- Al10As5P3Sb2 in Pm: GGA-PBEsol formation energy from the elements -0.22 eV atom⁻¹
- MgCdZn2Se2S2 in Cm: r²SCAN (remark: doubtful: it includes the strain energy of another functional's geometry) formation energy from the elements -1.01 eV atom⁻¹
- NbMoSe4 in C2/m, 2D sheet, thickness 1 layer: HSE06+D3(BJ) (remark: doubtful: it includes the strain energy of another functional's geometry) formation energy from the elements -0.65 eV atom⁻¹
- ZrTaPtGe2 in Cm: vdW-DF3-opt2 formation energy from the elements -0.56 eV atom⁻¹
- Sn2TiO4 in P42/mbc: BLYP (remark: doubtful: it includes the strain energy of another functional's geometry) formation energy from the elements -2.10 eV atom⁻¹
- In3GaSb3As in Pm: r²SCAN (remark: doubtful: this method may have relaxed the cell to another structure than the given one) formation energy from the elements -0.19 eV atom⁻¹
- Sc6Pd2GaSn3 in I4mm: GGA-PBEsol formation energy from the elements -0.71 eV atom⁻¹
- CoMnS3 in P2_1/m: r²SCAN (remark: doubtful) formation energy from the elements -0.68 eV atom⁻¹
- AgCl4 in C2/m: SOGGA11 (remark: doubtful: it includes the strain energy of another functional's geometry) formation energy from the elements 0.02 eV atom⁻¹
- NbMnCoGa in F-43m: MACE-MPA-0 (machine-learned potential) formation energy from the elements -0.24 eV atom⁻¹
- Na4CdHgSn2Se8 in P-42m: DFT-LDA (remark: doubtful: it includes the strain energy of another functional's geometry) formation energy from the elements -0.64 eV atom⁻¹
- Au2Ag3 in C2/m: GGA-PBEsol formation energy from the elements -0.05 eV atom⁻¹
- tetragonal SrTiO3 in I4/mcm: WC (remark: doubtful: it includes the strain energy of another functional's geometry) formation energy from the elements -3.27 eV atom⁻¹ [experiment: SrTiO3 (Pm-3m): formation enthalpy = -1671 kJ/mol (298 K, Kubaschewski's thermochemical tables)]
- SnTe2 in P-3m1: rev-vdW-DF2 formation energy from the elements -0.13 eV atom⁻¹
- Rb2InBiI6 in R3: DFT-LDA formation energy from the elements -1.19 eV atom⁻¹
- CrCo7Rh in Imm2: MACE-MPA-0 (machine-learned potential) formation energy from the elements 0.06 eV atom⁻¹
- In2Te5 in C2/m, sheet, 1 layer: PET-OMAD-S+D3(BJ) (machine-learned potential) formation energy from the elements 0.02 eV atom⁻¹
- CsPrCdTe3 in Cmcm: GGA-PBEsol formation energy from the elements -1.06 eV atom⁻¹
- Sc6Sb2P in P-62m: GGA-PBEsol formation energy from the elements -0.94 eV atom⁻¹
- CaPb4Te4Se in I4/m: r²SCAN formation energy from the elements -0.82 eV atom⁻¹
- Ca2PF in Pmmn: GGA-PBEsol formation energy from the elements -2.19 eV atom⁻¹
- Zr4PdPt3In8 in I4/mmm: r²SCAN formation energy from the elements -0.50 eV atom⁻¹
- Y3SbO6 in R-3: LAK (remark: doubtful: it includes the strain energy of another functional's geometry) formation energy from the elements -3.19 eV atom⁻¹
- BaScAs in P4/nmm: GGA-PBEsol formation energy from the elements -0.96 eV atom⁻¹
- Rb2MnHgCl6 in Fm-3m: MACE-MPA-0 (machine-learned potential) (remark: not the ground state) formation energy from the elements -1.43 eV atom⁻¹
- Sr3CaAu6Ag2 in F222: GGA-PBEsol formation energy from the elements -0.57 eV atom⁻¹
- SrPdAgAs2 in P4/nmm: PET-OMat-S (machine-learned potential) formation energy from the elements -0.65 eV atom⁻¹
- CdHg4SSe4 in I-4m2: r2SCAN+SOC (remark: doubtful: it includes the strain energy of another functional's geometry) formation energy from the elements -0.37 eV atom⁻¹
- LaCo4B4 in P4_2/n: MACE-MPA-0 (machine-learned potential) formation energy from the elements -0.46 eV atom⁻¹
- Sr2Zn2GeSn in P-6m2: DFT-LDA (remark: doubtful: it includes the strain energy of another functional's geometry) formation energy from the elements -0.54 eV atom⁻¹
- Mg3ZnTe4 in Cm: r²SCAN (remark: doubtful: it includes the strain energy of another functional's geometry) formation energy from the elements -0.92 eV atom⁻¹
- Y6Pd4MgGa in I4/mmm: GGA-PBEsol formation energy from the elements -0.69 eV atom⁻¹